## rutile GeO₂, under uniaxial strain of -4.5% in the [001] direction, other dimensions fixed
DFT-PBE results
remark: doubtful
mean distance to the nearest neighbour: 1.846 Å
shortest distance from Ge to its first shell of neighbours: 1.846 Å

## trigonal ZrTaSe₄ (space group P-3m1, No. 164)
DFT (LDA) results
density of states within about 0.2 eV of the Fermi level: 0.441 states/eV per atom

## cubic Fe₁₃Sn₃ (space group Pm-3m, No. 221)
WC results
density of states within about 0.4 eV of the Fermi level: 0.843 states/eV per atom
spin polarisation near the Fermi level: -28.93 %
largest spin moment on one atom: 2.641 μB

## tetragonal ordered Ta₀.₅Nb₀.₅Ru (space group I4/mmm, No. 139)
DFT-PBE results
lattice constant a: 4.326 Å
lattice constant c: 6.827 Å
density: 12.37 g/cm³
mean distance to the nearest neighbour: 2.755 Å
shortest distance from Nb to its first shell of neighbours: 2.755 Å
longest distance from Nb to its first shell of neighbours: 3.414 Å

## rhombohedral ZnIn₅ (space group R32, No. 155)
DFT-PBEsol results
computed band gap: 0.0 eV

## trigonal YbMg₂Bi₂ (space group P-3m1, No. 164), (0001) plane strained biaxially by +1.2%
hybrid DFT (HSE06) results
remark: 4f levels left out
computed band gap: 0.7 eV
measured: unstrained YbMg2Bi2 (P-3m1): band gap = 0.2 eV (powder, thermal gap from Arrhenius fit of intrinsic resistivity)

## monoclinic Ti₂WNiSi₄ (space group Pm, No. 6), (001) plane strained biaxially by -2.4%
DFT-PBEsol results
volume: 13 Å³ per atom

## tetragonal Zr₂N (space group P4₂/mnm, No. 136), at 4 gigapascals
DFT (r2SCAN) results
remark: doubtful: two programs disagree under PBEsol
volume: 16 Å³ per atom

## triclinic Y₂Sc₂InN₅ (space group P1, No. 1), P1-type order, 63% pairs of dissimilar atoms
DFT-PBEsol results
energy of formation: -1.5 eV per atom

## NaCo2SbO4 (space group P4/nmm)
PBE+U results
computed gap between filled and empty bands at the mesh's k-points, which can be wider than the band gap (0 if under 0.1 eV): 1.96 eV

## monoclinic InGaAlP₃ (space group Cm, No. 8), ε_[010] = +0.5%, uniaxial
PET-MAD-S 1.6 (machine-learned potential) results
volume: 22 Å³ per atom

## orthorhombic Cu₃SSe₂ (space group Cmcm, No. 63)
DFT-PBE results
density of states within about 0.4 eV of the Fermi level: 0.359 states/eV per atom
shear modulus (Hill average): 21.83 GPa
Young's modulus (Hill average): 59.40 GPa
Poisson's ratio (Hill average): 0.360
longitudinal speed of sound in a polycrystal: 4.250 km/s
transverse speed of sound in a polycrystal: 1.986 km/s